ScNbO₄ (space group Pc, No. 7) / DFT-PBEsol / calculated band gap: 2.7 eV; vs observed: ScNbO4 (monoclinic wolframite-type, P2/c): band gap 4.8 eV (powder, UV-vis diffuse reflectance)
TiWSi₄ (space group F222, No. 22), (1 1 0) slab, 6.1 Å film / DFT-PBE / calculated band gap: 0.0 eV
ZrO2 (space group Pnma), (010) surface, 5.1 Å film / PBE0@PBE / calculated band gap: 6.0 eV; vs observed: bulk ZrO2 (P21/c): band gap 5.5 eV
MnFe₂Co (space group P4mm, No. 99), (1 1 0) slab, 5.9 Å film / DFT-PBEsol / calculated band gap: 0.0 eV
ullmannite (NiSbS), (0 0 1) slab, 8.8 Å film / DFT-r2SCAN / calculated band gap: 0.0 eV; vs observed: bulk NiSbS (P213): band gap 0 eV (metallic, no gap)
Al₃PSb₂ (space group Cm, No. 8) / HSE06@PBE / calculated band gap: 1.3 eV
KAlF₄ (space group I-4m2, No. 119), (1 0 0) slab, 11.0 Å film / PW91 / calculated band gap: 6.1 eV
MgZn₂O₃ (space group Cm, No. 8) / HSE06@PBE / calculated band gap: 3.3 eV; vs observed: MgZn2O3 (alloy, P63mc): band gap 3.99 eV (film, optical transmission)
YB₄ (space group P4/mbm, No. 127) / DFT-PBE / calculated band gap: 0.0 eV; vs observed: band gap 0 eV (tetragonal, a metal, no gap)
rhombohedral MoS₂, 2D slab, 4 layers / non-SCC DFTB+LJ (tight binding) / calculated band gap: 1.9 eV
SnBiSbSe₄ (space group R3m, No. 160), 2D slab, 2 layers / rVV10 / calculated band gap: 0.3 eV
cubic BaF₂ / PBE0 / calculated band gap: 9.7 eV; vs observed: band gap 10.5 eV